| compound | space group | case | experimental value | method | result |
|---|---|---|---|---|---|
| BaMoS4 | I41/a | +2.4% equibiaxial strain in (001), other strain components zero | - | AM05 | calculated minimum direct band gap 1.225 eV |
| BaBiTe2F | C2/m | - | - | r²SCAN-L | calculated minimum direct band gap 0.928 eV |
| Ga2B2P3Sb | R3m | - | - | TPSSh | calculated minimum direct band gap 1.228 eV |
| ordered MgSe0.8Te0.2 | I4/mmm | - | - | HSE06 hybrid DFT | calculated minimum direct band gap 2.343 eV; median photon energy of the optical transitions 6.150 eV |
| C2N2Te3 | Pnma | +2.4% biaxial strain in the (100) plane | - | HSE06+D3(BJ) | calculated minimum direct band gap 2.380 eV |
| Sn4GeS4Se6 | P3m1 | +2.4% uniaxial strain along [0001] | - | HSE06+D3 | calculated minimum direct band gap 1.080 eV; E(ε) − E(0) 0.544 meV/atom; uniaxial stress (tension positive) 0.360 GPa |
| Ruddlesden-Popper Ca3Ti2O7 | - | - | band gap = 3.94 eV (single crystal, 300 K, optical absorption) | PBE0 | calculated minimum direct band gap 4.818 eV |
| Mo3Se4Te2 | P3m1 | at 4 GPa | - | r²SCANh | calculated minimum direct band gap 1.425 eV |